We ran HSE06 on BaNi2Ga2 [I4/mmm, tetragonal] and found that its computed band gap is 0.00 eV. When LiScSeTe [P3m1, trigonal] is calculated with PBEsol, the bulk modulus is 41 GPa. When Sc4InAl [P-6m2, hexagonal] (sheared by +4.5% between the [0001] and [1-100] axes) is calculated with LDA (VWN), the density of states within about 0.2 eV of the Fermi level is 1.427 states/eV per atom. We ran rev-vdW-DF2 on PtSnTe3S [P3m1, trigonal] (-0.5% strain applied along the [11-20] axis) and found that its density of states within about 0.2 eV of the Fermi level is 0.498 states/eV per atom, its energy relative to the unstrained cell is 0.109 meV/atom and its uniaxial stress, positive in tension is -0.303 GPa. When Ni8Sn [I4/mmm, tetragonal] ((001) in-plane biaxial strain of -3%) is calculated with PBEsol+DMFT, the largest lasting moment of a d shell in the paramagnet is 0.216 μB, the largest instantaneous moment of a d shell is 1.016 μB and the mass enhancement of the quasiparticles is 1.937. We ran HSE06 on Hf3C2 [P-3m1] and found that its computed band gap is 0.00 eV. We ran LDA on Cu6AsN [Fm-3m] and found that its computed band gap is 0.87 eV. When NbVIr2O8 [Immm, orthorhombic] is calculated with r2SCAN, the volume is 10.8 Å³ per atom. We ran PBEsol on CsK2I3 [P-3m1, trigonal] and found that its elastic constant C13 is 9.45 GPa, its elastic constant C33 is 15.90 GPa, its elastic constant C44 is 9.33 GPa, its Poisson's ratio (Hill average) is 0.292, its longitudinal speed of sound in a polycrystal is 2.312 km/s and its transverse speed of sound in a polycrystal is 1.252 km/s. When LuGeBi [Cmcm] is calculated with PBEsol (remark: without LO-TO splitting), the highest zone-center phonon frequency is 173 cm⁻¹. We ran r2SCAN on La2CuLiSi2 [Amm2] and found that its density of states within about 0.4 eV of the Fermi level is 0.272 states/eV per atom and its highest zone-centre vibration of the computed cell is 460.5 cm⁻¹. We ran PET-OMAD-S (machine-learned potential) on HgZnSe2 [P63mc] and found that its lowest optical phonon at the zone centre (negative if imaginary) is 23.37 cm⁻¹, its mean lattice thermal conductivity at 300 K is 1.373 W/(m K), its lattice thermal conductivity across the c axis at 300 K is 1.557 W/(m K), its lattice thermal conductivity along the c axis at 300 K is 1.005 W/(m K) and its mean lattice thermal conductivity at 300 K with a single isotope of each element is 1.385 W/(m K). When Sr3Ti2ZrO9 [P-3m1, trigonal] is calculated with CAM-B3LYP, the computed band gap is 6.87 eV. When orthorhombic NiGe [Pnma] (+2% uniaxial strain along [001], other dimensions held) is calculated with HSE06 (remark: without LO-TO splitting), the highest zone-center phonon frequency is 268 cm⁻¹. We ran PBEsol on Sr2ScAgF8 [I4/mmm] and found that its shear modulus (Hill average) is 26.75 GPa, its Young's modulus (Hill average) is 72.46 GPa, its elastic constant C11 is 124.7 GPa, its elastic constant C12 is 65.32 GPa and its elastic constant C13 is 53.49 GPa. When V6Al2C [Immm, orthorhombic] is calculated with PBEsol, the bulk modulus is 195 GPa. When Mg6Ti2NbPb3 [C2/m, monoclinic] is calculated with r2SCAN (remark: without LO-TO splitting), the highest zone-center phonon frequency is 294 cm⁻¹. When germanium(IV) selenide [P63mc, hexagonal] (ε_biax = -4.5% in the (0001) plane, all other strains zero) is calculated with LDA (remark: doubtful: it relaxed to a cell whose proportions differ from the given one's by over 8%), the computed band gap is 0.00 eV. As measured, unstrained GeSe2 (P21/c) has a band gap of 2.74 eV (at an unstated temperature). We ran PBEsol on LaAgCdSb2 [P3m1, trigonal] (under an applied pressure of 3 GPa) and found that its volume is 26.3 Å³ per atom. When Hg3CdSe2Te2 [R3m, rhombohedral] is calculated with r2SCAN, the density is 7.237 g/cm³, the mean distance to the nearest neighbour is 2.719 Å, the lattice constant a is 4.508 Å, the lattice constant c is 44.10 Å and the mean distance from the Cd site to its 4 nearest neighbours is 2.744 Å. When Cs3Sc2AlSb3H3 [R3, rhombohedral] is calculated with PET-MAD-S 1.6+D3(BJ) (machine-learned potential), the formation energy is -0.58 eV per atom. We ran LDA on WMoS3Se [P3m1, trigonal] (under an applied pressure of 4 GPa) and found that its volume is 16.5 Å³ per atom. When Ga3AlBP5 [R3m] is calculated with PET-MAD-S 1.6+D3(BJ) (machine-learned potential), the formation energy is -0.40 eV per atom. We ran PBEsol on GaAlAs2 [P3m1, trigonal] (remark: without LO-TO splitting) and found that its highest zone-center phonon frequency is 355 cm⁻¹.